First-principles data

Compound; Space group; System; experiment; Method; Remark; Result
monoclinic ordered InAs0.4Sb0.6; Cm; -; -; GGA-PBEsol; -; Debye temperature from elastic constants 208.6 K
delta-Al3Pd2; -; vanadium on the palladium site, 1 out of 18; -; PBEsol+DMFT; -; "largest persistent d-electron local moment in the paramagnet 2.838 μB; largest instantaneous d-electron local moment 3.193 μB"
orthorhombic LaPd4Zn; Cmmm; neutral vacancy on the zinc sublattice, 36-atom simulation cell; -; r²SCAN+SOC; -; DOS near EF (about ±0.4 eV) 0.377 states/eV per atom
tetragonal Ga2Rh2Sr; I4/mmm; (100) face, slab thickness = 6.5 Å; -; GGA-PBEsol; -; work function φ 3.82 eV
orthorhombic ordered In0.625Al0.375Sb; Amm2; -; -; mBEEF; -; "calculated maximum bandgap in the neighbourhood of the Fermi energy 0.498 eV; calculated E_LUMO − E_HOMO 0.498 eV"
hexagonal AuBiLa; P6_3/mmc; neutral vacancy on the bismuth sublattice, 36-atom simulation cell; -; r²SCAN; -; "average outward movement of the atoms coordinating the defect site -0.485 angstrom; maximum host-atom displacement Δr_max 0.518 angstrom"
cubic F6FeY; Fm-3m; (110) face, slab thickness = 8.7 Å; -; HSE; -; net magnetization 0.62 μB/atom
cubic AuInSn; F-43m; (110) face, slab thickness = 11.7 Å; -; r²SCAN; -; "nearest-neighbor distance averaged over all atoms 2.826 angstrom; film thickness measured between the outermost atomic centers 9.730 angstrom; shortest interatomic distance 2.751 angstrom"
rhombohedral BaCuGa4Pt2; R-3m; neutral oxygen in an interstitial position, relative to the pure elements, supercell of 32 atoms; -; r²SCAN; -; defect formation enthalpy ΔHf -3.76 eV
tetragonal ordered YIr2Ge0.5Si1.5; P-4m2; neutral silicon self-interstitial, 30-atom simulation cell; -; r²SCAN; -; maximum host-atom displacement Δr_max 0.496 angstrom
Ta5Te2; -; antimony on the tantalum site (next to 13 Ta and 1 Te) in a sheet, 1 out of 20; -; GGA-PBEsol; doubtful; substitution energy 0.49 eV
FeCo4Ni3; R3m; (11-20) surface, 4.9 Å film; -; r²SCAN; -; work function φ 4.36 eV
trigonal Au2In3PtY3; P31m; -; -; DFT-LDA; -; DOS near EF (about ±0.4 eV) 0.531 states/eV per atom
orthorhombic BaF4Mn; Cmc2_1; (010) face, slab thickness = 22.6 Å; -; HSEsol; not the ground state; net magnetization 0.83 μB/atom
tetragonal MgRbSb; P4/nmm; -; -; PET-OMAD-S (machine-learned potential); without LO-TO splitting; highest Γ-point phonon frequency 251 cm⁻¹
Ti4Pt3NiGe4; Amm2; neutral Ge vacancy (next to 1 Ni, 3 Pt and 6 Ti), 24-atom cell; -; r²SCAN; -; "average outward movement of the atoms coordinating the defect site 0.015 angstrom; maximum host-atom displacement Δr_max 0.120 angstrom"
stannite-type Cu2S4SnZn; -; -; a = 5.434, c = 10.856 Å (single crystal, single-crystal diffraction); r²SCAN; -; "lattice parameter along the a axis 5.403 angstrom; lattice parameter c 10.85 angstrom"
SrCaRhGa; -; (11-20) film, about 11 Å thick (on the ordered crystal's own axes), with In for the outermost Ga; -; HSE; -; calculated E_gap 0.00 eV
chalcopyrite As2CdGe; -; tellurium on the arsenic site, 1 out of 16; -; MS0; doubtful: it includes the strain energy of another functional's geometry; substitution energy 0.61 eV
CaTe3Y2; -; film, in (010) orientation,, approximately 9 Å thick, with Mg on the outermost Ca sites; -; DFT-LDA; -; work function φ 3.26 eV
CaAg2Ga; Pnma; (100) surface, 3.9 Å film; -; GGA-PBEsol; -; work function φ 2.86 eV
SrRhSn; P4/nmm; (100) surface, 6.7 Å film; -; r²SCAN; -; surface formation energy 0.73 J/m^2
hexagonal BaGaPd2; P6_3/mmc; -; -; GGA-PBEsol; -; formation energy -0.66 eV/atom
triclinic Ag2S3SeSnSr; P1; -; -; r²SCAN; -; "calculated maximum bandgap in the neighbourhood of the Fermi energy 0.500 eV; calculated E_LUMO − E_HOMO 0.500 eV"
orthorhombic CoNiSi2Yb; F222; -; -; GGA-PBEsol; -; cell volume per atom 14.2 Å³ per atom
tetragonal GaP; P4_2/mnm; -; GaP (F-43m): volume 20.24 Å³/atom (diffraction); GGA-PBEsol; -; cell volume per atom 21.2 Å³ per atom
tetragonal BaIrNiSi2; I-4m2; manganese on the iridium site, 1 out of 5; -; r²SCAN; -; "lattice parameter along the a axis 3.946 angstrom; lattice parameter c 12.81 angstrom; doped-site bond distance d_avg, averaged over the 4 nearest neighbours 2.245 angstrom; relative change in mean atomic volume -1.155 %"
trigonal Cu5Ni; P-3m1; (10-10) face, slab thickness = 8.7 Å; -; r²SCAN; -; work function φ 4.53 eV
tetragonal AsO8Sc2V; I-4m2; -; -; TASK; -; mh* (harmonic average over directions) 3.955 m0
orthorhombic CoNi3Ti4; Amm2; -; -; r²SCAN; -; calculated E_gap 0.00 eV
tetragonal Cd2OS; I-42d; -; -; HSE; -; "lattice parameter along the a axis 5.508 angstrom; lattice parameter c 10.82 angstrom; theoretical density 5.524 g/cm3; nearest-neighbor distance averaged over all atoms 2.301 angstrom; shortest interatomic distance 2.221 angstrom"
AuAg2S2; I4/mmm; -; -; MACE-MPA-0 (machine-learned potential); -; lowest zone-center optical phonon frequency (negative if imaginary) 15.14 cm⁻¹